N12 run on La2Rh4CuBi3 (P-4m2) finished: volume = 21.5 Å³ per atom
DFT (r2SCAN) run on β-tantalum heminitride, under biaxial strain of +0.75% in the (0001) plane finished: volume = 13.4 Å³ per atom
PET-OMat-S (machine-learned potential) run on Pr2Fe2O3Se2 (I4/mmm) finished: volume = 17.8 Å³ per atom
AM05 run on orthorhombic Au3 W1 (Pmmn) finished: volume = 16.4 Å³ per atom
rVV10 run on rhombohedral carbon (R-3m) finished: volume = 9.1 Å³ per atom [experiment: C (Fd-3m): volume 5.67 Å³/atom (313 K, diffraction)]
TM run on tetragonal Ir3 Nb1 V2 (P4/mmm) finished: volume = 14.3 Å³ per atom
rev-vdW-DF2 run on PtTe2O6F2 (P-3) finished: volume = 14.4 Å³ per atom
DFT (r2SCAN) run on trigonal ordered In0.5Ga0.5P (P3m1) finished: volume = 22.9 Å³ per atom
DFT (r2SCAN) run on orthorhombic Cu1 Fe2 Zr3 (Cmmm), under biaxial strain of +1% in the (001) plane finished: volume = 16.4 Å³ per atom
hybrid DFT (HSE06) run on rhombohedral Pt3 W1 (R-3m) finished: volume = 15.2 Å³ per atom
PET-OMat-S (machine-learned potential) run on Hg2GeSiP4 (I-4) finished: volume = 22.4 Å³ per atom
DFT (PBEsol) run on tetragonal Co1 Ge1 Mn2 (P4/mmm), under biaxial strain of +3% in the (001) plane finished: volume = 11.9 Å³ per atom
rVV10 run on monoclinic C4H2N4S4 (C2/c) finished: volume = 14.1 Å³ per atom [experiment: volume 15.05 Å³/atom (291 K, diffraction)]
SCAN run on trigonal Cu1 Ni1 Rh4 (P3m1) (remark: doubtful: the cell isn't fully relaxed) finished: volume = 12.9 Å³ per atom
hybrid DFT (HSE06) run on orthorhombic Co2 Si3 Ti1 Zr2 (Cmc21) finished: volume = 14.6 Å³ per atom
DFT (r2SCAN) run on ZnSnBi2 (Pmmn), -2% uniaxial strain along [001] finished: volume = 27.4 Å³ per atom